First-principles data

compound & space group & case & method & remark & result & measured \\
\hline
orthorhombic Ag$_2$O (silver oxide) & Immm & - & GGA-PBE & - & cell volume per atom 15 Å^3/atom & Ag2O (Pn-3m): volume = 17.50 Å³/atom (diffraction) \\
Mg6MnO8 & Fm-3m & - & r2SCAN+U & - & maximum atomic magnetic moment μ$_{max}$ 2.64 μB; μ$_{0M}$ 0.00 T; energy advantage of parallel spin alignment over the best alternative arrangement -2 meV per magnetic atom & - \\
orthorhombic Hf$_3$Pd$_2$Si$_3$ & Cmcm & - & GGA-PBE & - & density ρ 10.37 g/cc; decomposition energy (negative if stable) 34 meV atom⁻¹; cohesive energy 5.92 eV atom⁻¹; density of states at the Fermi level 0.37 per eV per atom & - \\
tetragonal MgFe$_2$P$_2$ & I4/mmm & - & GGA-PBE & - & E$_{form}$ -0.6 eV atom⁻¹ & - \\
monoclinic ScHf$_3$N$_5$ & Cm & - & r²SCAN & - & theoretical band gap E$_g$ 1.3 eV & - \\
cubic ScPtAs & F$\bar{4}$3m & - & r²SCAN & - & cell volume per atom 19 Å^3/atom & - \\
Sr3C6Se2I2 & P-3m1 & - & r2SCAN+rVV10 & - & bulk modulus K 53 GPa & - \\
tetragonal NbNiPt & P4$_2$nm & - & r²SCAN & - & magnetic moment per atom 0.0 μ_B/atom & - \\
rhombohedral CrZnSbTe & R3m & - & r²SCAN & - & cell volume per atom 25 Å^3/atom & - \\
C14 VBe$_2$ & P6$_3$/mmc & treated as non-magnetic & r²SCAN & - & E$_{form}$ -0.2 eV atom⁻¹ & - \\
tetragonal LuFe$_2$Ga$_4$ & I4/mmm & - & a learned potential, on a structure that the potential relaxed and DFT didn't & - & volume after relaxation with a machine-learning interatomic potential instead of DFT 15.20 Å^3/atom; MLIP formation energy (MLIP-relaxed structure, no DFT relaxation) -0.302 eV atom⁻¹; ΔE$_{MLIP}$ vs. competing phases (MLIP-relaxed, not DFT-relaxed) 105 meV atom⁻¹ & - \\
monoclinic B$_4$Se$_5$S & P2$_1$/c & - & HSE06+D3 & - & cell volume per atom 21 Å^3/atom & - \\
LuCuGeSe4 & Imma & - & r2SCAN+rVV10 & - & G-modulus 21.3 GPa; Young's modulus 57.8 GPa & - \\
orthorhombic SnSi$_2$S$_6$ & Fdd2 & - & r2SCAN+rVV10 & - & E$_{form}$ -0.6 eV atom⁻¹ & - \\
ilmenite-type cadmium metagermanate & - & - & r2SCANh & - & E$_{form}$ -1.6 eV atom⁻¹ & - \\
orthorhombic BiAuOI$_2$ & Cmme & - & r2SCAN+rVV10 & - & E$_{form}$ -0.7 eV atom⁻¹ & - \\
tetragonal PdBi$_2$ & I4/mmm & - & r2SCAN+rVV10 & - & magnetic moment per atom 0.0 μ_B/atom & - \\
tetragonal V$_5$SnB$_2$ & I4/mcm & - & GGA-PBE & - & bulk modulus K 173 GPa & - \\
hexagonal LuRhPb & P$\bar{6}$2m & treated as non-magnetic & r²SCAN & - & bulk modulus K 112 GPa & - \\
hexagonal Ta$_2$NbS$_6$ & P6$_3$/mcm & - & r2SCAN+rVV10 & - & magnetic moment per atom 0.0 μ_B/atom & - \\
Ca16Pd3SnO24 & P2/m & - & r²SCAN & - & magnetic moment per atom 0.0 μ_B/atom & - \\
orthorhombic PbSO$_4$ (lead sulfate) & Cmcm & - & GGA-PBE & - & E$_{form}$ -1.4 eV atom⁻¹ & PbSO4 (anglesite, Pnma): formation enthalpy = -919.94 kJ/mol (298 K) \\
K2Mn2O3(SeO3)2 & R3m & - & r2SCAN+U & - & cell volume per atom 14 Å^3/atom & - \\
monoclinic SrZr$_2$SnS$_6$ & P2$_1$/m & - & HSE06 with spin-orbit coupling & - & E$_g$,dir − E$_g$ (HSE06+SOC) 0.00 eV; decrease in the HSE06 bandgap on including SOC 0.00 eV & - \\
orthorhombic VCrBC & Cmcm & - & r²SCAN & - & G-modulus 218 GPa; Young's modulus 530 GPa & - \\
tetragonal ZrWCo$_4$Ga$_2$ & P4/mmm & - & r²SCAN & - & density ρ 10.25 g/cc; decomposition energy (negative if stable) -8 meV atom⁻¹; cohesive energy 5.05 eV atom⁻¹; density of states at the Fermi level 0.19 per eV per atom & - \\
Ni7Ga2O10 & P-3m1 & - & r2SCAN+U & the magnetic order is undecided & maximum atomic magnetic moment μ$_{max}$ 1.68 μB; μ$_{0M}$ 0.12 T; energy advantage of parallel spin alignment over the best alternative arrangement -90 meV per magnetic atom & - \\
triclinic C$_4$O$_2$N$_4$S$_2$ & P$\bar{1}$ & - & r2SCAN+D4 & - & E$_{form}$ 0.0 eV atom⁻¹ & - \\
ErMoB3 & P21/m & no spin & GGA-PBE & 4f levels left out & theoretical band gap E$_g$ 0.0 eV & - \\
LaNi2Pt3 & P6/mmm & - & r²SCAN & - & density ρ 13.84 g/cc; decomposition energy (negative if stable) -15 meV atom⁻¹; cohesive energy 5.76 eV atom⁻¹; density of states at the Fermi level 0.76 per eV per atom & - \\
rhombohedral SrPb$_2$NiO$_6$ & R3 & - & r2SCAN+U & - & theoretical minimum vertical gap between the valence and conduction bands 0.51 eV & - \\
K4Zn3Sb3 & R3m & - & r2SCAN+rVV10 & - & bulk modulus K 22 GPa & - \\